DFT results

formula	space group	system	method	remark	result	expt.
monoclinic BaO₆W₂	C2/m	manganese substitutional on tungsten (Mn_W), 1/8 substitution	optB88-vdW	-	M_tot per cell 5 μB; maximum local spin moment 4.364 μB	-
Ba2Sr2HfSnS8	Pm	-	PBEsol	-	average electron effective mass 0.76 m_0	-
rhombohedral C₇GeSi₆Sn₂	R3m	neutral carbon vacancy (V_C) (site 6 of 7), 48-atom simulation cell	HSE06	-	density of electronic states g(E) within roughly 0.4 eV on either side of the Fermi level 0.093 states/eV per atom	-
NaH2S2O4	C2	-	SCAN	-	calculated largest energy gap near the Fermi level 4.357 eV; calculated E_LUMO − E_HOMO 4.357 eV	-
tetragonal Nb₈Ni (100)	I4/mmm	slab thickness = 9.6 Å	r²SCAN+rVV10	-	electron work function 3.76 eV	-
monoclinic Co₃Ni₂Pt	C2/m	-	HSE12s	doubtful: the run may have ended in a false, metastable or unconverged electronic or spin state	magnetic moment per atom 1.46 Bohr magnetons per atom	-
tetragonal La₄Sr (101)	I4/mmm	slab thickness = 11.0 Å	r²SCAN+D3(BJ)+SOC	-	electron work function 2.78 eV	-
monoclinic HfS₄Zr₇	C2/m	closely spaced impurity pair	r2SCAN	-	density of electronic states g(E) within roughly 0.4 eV on either side of the Fermi level 0.466 states/eV per atom; pair binding energy (negative = bound) 0.005 eV	-
B20 osmium monosilicide	-	-	PBEsol	-	atomic volume 13.4 Å^3/atom	volume 13.22 Å³/atom (diffraction)
monoclinic Al₄CaHf₁₁N₄	Cm	-	TPSS	-	density of electronic states g(E) within roughly 0.4 eV on either side of the Fermi level 0.520 states/eV per atom	-
Cu3Au-type Cu₃Pd	-	iron substitutional on copper (Fe_Cu), 1/24 substitution	r2SCAN	-	density of electronic states g(E) within roughly 0.4 eV on either side of the Fermi level 0.347 states/eV per atom; spin polarisation in the vicinity of the Fermi level -14.46 %; M_tot per cell 4.101 μB; maximum local spin moment 3.449 μB	-
triclinic Co₂Cu₆Ni₃Pt₅	P1	-	r2SCAN	-	atomic volume 12.7 Å^3/atom	-
Ba2ZnO3	C2/c	Bi substituting for Zn, 1 in 4	r2SCAN	-	unit-cell parameter a 6.055 Å; lattice constant b 11.55 Å; lattice parameter c 12.73 Å; mean dopant–neighbour distance over the 4 closest atoms 2.323 Å; lattice volume change on a per-atom basis 6.274 %	-
tetragonal BCuS₂	I4̄2d	cobalt substitutional on boron (Co_B), 1/10 substitution	HSE06	-	calculated largest energy gap near the Fermi level 2.028 eV; calculated E_LUMO − E_HOMO 0.000 eV; M_tot per cell 2 μB; maximum local spin moment 2.309 μB	BCuS2 (I-42d): optical gap 3.61 eV (at an unstated temperature, by diffuse reflectance, on a powder)
tetragonal Ag₃Hf (100)	P4/nmm	slab thickness = 6.4 Å	SG4	-	electron work function 3.66 eV	-
YbRu2Ge2	I4/mmm	(100) surface, 8.4 Å film	HSE06	doubtful: it includes the strain energy of another functional's geometry	E_surf 1.85 J/m^2	-
tetragonal CrPd₄	I4/m	-	r²SCAN+rVV10	not the ground state	density of electronic states g(E) within roughly 0.2 eV on either side of the Fermi level 1.139 states/eV per atom; spin polarisation in the vicinity of the Fermi level 70.97 %; maximum local spin moment 3.481 μB	-
monoclinic Al₂GaTe₃	C2/m	-	HISS	-	calculated min. direct gap 2.369 eV	-
orthorhombic Al₅InP₆	C222	neutral aluminum vacancy (V_Al) (site 3 of 3), 24-atom simulation cell	revTPSS	-	M_tot per cell 0.976 μB; maximum local spin moment 0.141 μB	-
beta-lutetium pyrosilicate	-	tantalum substitutional on lutetium (Ta_Lu), 12.5% Ta doping	LDA	-	M_tot per cell 1.999 μB; maximum local spin moment 1.279 μB	-
orthorhombic dicalcium aluminate	Ima2	strontium substitutional on calcium (Sr_Ca), 1/8 substitution	SCAN+rVV10	doubtful: it includes the strain energy of another functional's geometry	ΔE_sub 0.55 eV	-
Hf2Sn3Se10	C2/m	sheet, 1 layer	rVV10	-	density of electronic states g(E) within roughly 0.2 eV on either side of the Fermi level 0.245 states/eV per atom	-
InAl4Sb5	Imm2	-	evGW0@r²SCAN	-	median optical transition energy 4.075 eV	-
monoclinic As₃S₆Sc	P2₁/m	cadmium substitutional on arsenic (Cd_As) (site 1 of 3), 1/12 substitution	HSE06+D3(BJ)	doubtful: it includes the strain energy of another functional's geometry	ΔE_sub -0.42 eV	-
trigonal Hf₂MoN₆Zr₃	P31m	neutral molybdenum on the hafnium site (Mo_Hf), 36-atom simulation cell	LAK	-	density of electronic states g(E) within roughly 0.4 eV on either side of the Fermi level 0.358 states/eV per atom	-
monoclinic AsIr₂SbTe₂	P2₁	-	HSE06	-	average bond length from As to its 4 closest atoms 2.565 Å; average bond length from Sb to its 4 closest atoms 2.636 Å	-
InScZr	-	film, in (100) orientation,, thickness ~8 Å, Pb replacing the outermost In atoms	TASK	-	electron work function 2.58 eV	-
tetragonal Nb₅W₃ (110)	P4/mmm	slab thickness = 6.8 Å	PBEsol	-	E_surf 2.86 J/m^2	-
monoclinic ClSTl₃	C2/m	neutral chlorine vacancy (V_Cl), 30-atom cell, chemical potentials of the pure elements	r²SCAN+rVV10	-	energy of formation 3.09 eV	-
orthorhombic-II hafnia (010)	-	slab thickness = 4.9 Å	r2SCAN	-	IP 7.79 eV	-
tetragonal P₂Ru₄Y	P4₂/mnm	iron substitutional on ruthenium (Fe_Ru), 1/16 substitution	r²SCAN+rVV10	-	ΔE_sub 0.16 eV	-
tetragonal B₅N₂P₂As	I-4m2	B-site Zn (next to 2 N), 1 out of 25	r2SCAN	-	ΔE_sub 0.39 eV	-